DFT results

Mg₂PN₃ (Cmc2₁) by DD-RSH-CAM => calculated bandgap energy 6.07 eV; vs measured: band gap 5.3 eV (powder, N K-edge X-ray emission and absorption spectroscopy)
CdKSbCl₆ (P312), -1% biaxial strain in the (0001) plane by r2SCAN => static dielectric constant κ 11.8